{"compound": "Sr4MgCdP2As2", "space_group": "Pm", "method": "DFT (PBEsol)", "calculated min. direct gap [eV]": 0.861}
{"compound": "tetragonal BeZnSnPbSb4", "space_group": "#82", "method": "HISS", "remark": "doubtful", "calculated min. direct gap [eV]": 0.474}
{"compound": "orthorhombic B5N3PAs", "space_group": "#44", "system": "+4.5% biaxial strain in the (100) plane", "method": "HSE06 hybrid DFT", "calculated min. direct gap [eV]": 1.008}
{"compound": "LaAlIn2O6", "space_group": "R-3", "method": "r2SCAN meta-GGA", "calculated min. direct gap [eV]": 3.238}
{"compound": "tetragonal Si3Ge2Sn", "space_group": "#119", "system": "at 1 GPa", "method": "HSE12s", "calculated min. direct gap [eV]": 0.711}
{"compound": "orthorhombic InGaS3", "space_group": "#36", "system": "-2% uniaxial strain along [100]", "method": "DFT-LDA", "calculated min. direct gap [eV]": 1.725, "observed": "unstrained InGaS3 (P61): band gap 2.73 eV (imaging spectroscopic ellipsometry)"}
{"compound": "KB2AsO6", "space_group": "R-3", "method": "DD-r²SCANH", "calculated min. direct gap [eV]": 8.202}
{"compound": "tetragonal YSc2InN4", "space_group": "#99", "system": "+1.5% biaxial strain in the (001) plane", "method": "vdW-DF2", "calculated min. direct gap [eV]": 0.510}
{"compound": "Rb3Ag3Sb2", "space_group": "R-3m", "method": "HSE06 hybrid DFT", "calculated min. direct gap [eV]": 1.909}
{"compound": "monoclinic CuBi3O6", "space_group": "#10", "method": "HSE06 hybrid DFT", "calculated min. direct gap [eV]": 1.590}
{"compound": "orthorhombic LaTaO4 (lanthanum tantalate)", "space_group": "#36", "system": "+1.5% biaxial strain in the (100) plane", "method": "DD-RSH-CAM", "calculated min. direct gap [eV]": 6.571}
{"compound": "Al2S3", "space_group": "P3m1", "method": "HSE06+D3(BJ)", "calculated min. direct gap [eV]": 3.329, "observed": "Al2S3 (P61): band gap 4.1 eV"}
{"compound": "monoclinic Sn2Si3Ge3", "space_group": "#6", "method": "HSE06 hybrid DFT", "calculated min. direct gap [eV]": 0.620}
{"compound": "tetragonal Ga4PAs2Sb", "space_group": "#82", "method": "HSE06 hybrid DFT", "calculated min. direct gap [eV]": 1.227}
{"compound": "cubic Fr2AgGaF6", "space_group": "#225", "system": "+1.5% biaxial strain in the (111) plane, other dimensions held", "method": "mTASK", "calculated min. direct gap [eV]": 5.089}
{"compound": "Ruddlesden-Popper Ba2SnO4", "space_group": "I4/mmm", "system": "-1% uniaxial strain along [001]", "method": "DD-RSH-CAM", "calculated min. direct gap [eV]": 6.025}
{"compound": "RbNaMgCl4", "space_group": "I4mm", "method": "DD-r²SCANH", "calculated min. direct gap [eV]": 8.359}
{"compound": "orthorhombic BaCaZnTe3", "space_group": "#63", "system": "+2.25% shear strain between [001] and [100]", "method": "DD-PBE0", "calculated min. direct gap [eV]": 2.456}
{"compound": "tetragonal LuScO2S", "space_group": "#99", "system": "on the lattice of LaScO2S", "method": "TPSSh", "calculated min. direct gap [eV]": 3.942}
{"compound": "AlB5N6", "space_group": "P3m1", "system": "+2.25% biaxial strain in the (0001) plane", "method": "DD-RSH-CAM", "calculated min. direct gap [eV]": 7.623}
{"compound": "Ag2BrCl", "space_group": "Cmmm", "method": "BEEF-vdW", "calculated min. direct gap [eV]": 1.494}
{"compound": "orthorhombic In4GaP4As", "space_group": "#44", "method": "DFT (PBEsol)", "calculated min. direct gap [eV]": 0.422}
{"compound": "monoclinic ZrS3 (zirconium trisulfide)", "space_group": "#11", "system": "-1% uniaxial strain along [100]", "method": "GFN1-xTB (tight binding)", "remark": "doubtful: it relaxed to a cell whose proportions differ from the given one's by over 8%", "calculated min. direct gap [eV]": 1.189, "observed": "unstrained ZrS3 (ZrSe3 type, P21/m): smallest direct gap 2.57 eV (single crystal, E perpendicular to b, optical absorption)"}
{"compound": "orthorhombic Rb2PtSe2", "space_group": "#71", "system": "+3.6% biaxial strain in the (100) plane, other dimensions held", "method": "SOGGA", "calculated min. direct gap [eV]": 1.494}
{"compound": "tetragonal NaTlTe2", "space_group": "#115", "method": "HSE06 hybrid DFT", "calculated min. direct gap [eV]": 0.696}
{"compound": "rhombohedral SrPdF6", "space_group": "#166", "method": "SOGGA11-X", "calculated min. direct gap [eV]": 6.893}
{"compound": "wurtzite MgTe", "space_group": "P63mc", "system": "+1.5% biaxial strain in the (0001) plane", "method": "HSE06 hybrid DFT", "calculated min. direct gap [eV]": 3.121, "E_strained − E_unstrained [meV atom⁻¹]": 2.988, "half-trace of the in-plane stress tensor (compression negative) [GPa]": 0.953, "observed": "unstrained MgTe (β, wurtzite, P63mc): band gap 3.49 eV (direct)"}
{"compound": "Bi4Sb2S3", "space_group": "P-3m1", "method": "HSE06+D3", "calculated min. direct gap [eV]": 0.935}
{"compound": "monoclinic LiAlSe2O8", "space_group": "#12", "method": "HSE06 hybrid DFT", "calculated min. direct gap [eV]": 5.305}
{"compound": "In5GaP6", "space_group": "P31m", "method": "AK13", "calculated min. direct gap [eV]": 1.789}
{"compound": "orthorhombic CaO4Br2", "space_group": "#68", "method": "HSE06+D3", "calculated min. direct gap [eV]": 3.679}
{"compound": "Ga2BP3", "space_group": "I-4m2", "method": "DFT-LDA", "calculated min. direct gap [eV]": 0.621}